Computed values

Within hybrid DFT (HSE06), InAlP2 [Pmmn] is found to have a theoretical energy gap of 0.00 eV. When In0.5Al0.5P (zincblende random alloy, F-43m) is measured, the smallest direct gap is 2.6 eV (film, low-temperature optical absorption).
Ti₂CuPd₅ [I4/mmm, no. 139] was studied in hybrid DFT (HSE06), where its theoretical energy gap equals 0.00 eV.
TiPtAuLi [I-4m2, no. 119] was studied in hybrid DFT (HSE06), where its theoretical energy gap equals 0.00 eV.
CdInAlSe₃Te [P1, no. 1] was studied in evGW0@r²SCAN, where its theoretical energy gap equals 2.48 eV.
Within Hartree-Fock, SiSn [Imm2, no. 44] (-3% uniaxial strain along [001]) is found to have a theoretical energy gap of 4.93 eV.
MgZnTe₂ [Pmc2₁, no. 26] (+2.4% biaxial strain in the (100) plane, other dimensions held) was studied in DFT (LDA), where its theoretical energy gap equals 1.19 eV.
Within TASK, sulfur (S) [P3₂21, no. 154] (remark: doubtful: the cells may differ in a second way, such as a distortion that only some of them made, so their differences needn't come from the stated change) is found to have a theoretical energy gap of 3.02 eV. Experiment gives S (Fddd) a band gap of 2.6 eV (300 K).
In₂Se₅S [P1, no. 1] was studied in optB86b-vdW, where its theoretical energy gap equals 0.49 eV.
Within HSE03, TiV₂Sn [Ama2, no. 40] is found to have a theoretical energy gap of 0.00 eV.
Sc2Ti2SiGe [Imma] was studied in DFT (LDA), where its theoretical energy gap equals 0.00 eV.
GaAl3As2PSb [Pm] was studied in DFT (r2SCAN), where its theoretical energy gap equals 0.60 eV.
Within HISS, CoCuSn₈ [C222, no. 21] (on the lattice of CuPtSn8) is found to have a theoretical energy gap of 0.00 eV.
CaZnAsN [P4/nmm, no. 129] was studied in hybrid DFT (HSE06), where its theoretical energy gap equals 0.00 eV.
ZrPtGe [F-43m] (-1.5% biaxial strain in the (001) plane) was studied in r²SCAN-L, where its theoretical energy gap equals 1.16 eV.
gallium selenide (GaSe) [C2/m, no. 12] was studied in r²SCANh, where its theoretical energy gap equals 1.81 eV. When GaSe (hexagonal) is measured, the band gap is 2.03 eV (298 K).
Pd₃In₂S₂ [R-3m, no. 166] was studied in hybrid DFT (HSE06), where its theoretical energy gap equals 0.00 eV.
Na2Ga2OSe3 [C2] (-1% uniaxial strain along [010]) was studied in hybrid DFT (HSE06), where its theoretical energy gap equals 2.76 eV.
Within DFT (r2SCAN), YNi₂Zn [P6₃/mmc, no. 194] is found to have a theoretical energy gap of 0.00 eV.
Within GW (G0W0@r²SCAN), GeSiO₄ [I4₁md, no. 109] (+1% uniaxial strain along [110]) is found to have a theoretical energy gap of 6.05 eV.
Within hybrid DFT (HSE06), Li₇O₂Cl₃ [I4/mmm, no. 139] is found to have a theoretical energy gap of 6.61 eV.
Within optPBE-vdW, Ta₃Nb₃Cd₃Ag [Amm2, no. 38] is found to have a theoretical energy gap of 0.00 eV.
Within DFT (LDA), TiPdAl [P6₃/mmc, no. 194] is found to have a theoretical energy gap of 0.00 eV.
Within DD-RSH-CAM, Sr₂SH₂ [I4/mmm, no. 139] is found to have a theoretical energy gap of 4.23 eV.
ZrTa₂C₂ [Immm, no. 71] was studied in HISS, where its theoretical energy gap equals 0.00 eV.
Cd₃Hg₂Zn₃S₈ [P3m1, no. 156] (at 3 GPa) was studied in RS-DDH, where its theoretical energy gap equals 1.79 eV.
Within GW (G0W0@r²SCAN), MnSnF₆ [P-1, no. 2] is found to have a theoretical energy gap of 4.65 eV.
RbK₂NaI₄ [P2/m, no. 10] was studied in hybrid DFT (HSE06), where its theoretical energy gap equals 4.64 eV.
Within HISS, Cu2InGaS4 [I-4] (+5.4% shear strain between [001] and [110]) is found to have a theoretical energy gap of 2.29 eV.
Within hybrid DFT (HSE06), RbYS₂ [R-3m, no. 166] is found to have a theoretical energy gap of 3.25 eV. When RbYS2 (R-3m) is measured, the optical gap is 4.04 eV (at room temperature, from photoluminescence excitation spectra, on an Eu-doped single crystal).
InGa₅P₆ [P-4m2, no. 115] was studied in HSEsol, where its theoretical energy gap equals 2.08 eV.
Within hybrid DFT (HSE06), Sc₂AlN₃ [Immm, no. 71] (-1% uniaxial strain along [001]) is found to have a theoretical energy gap of 1.58 eV.
Within HISS, CdSnBiSb [Cm] is found to have a theoretical energy gap of 0.00 eV.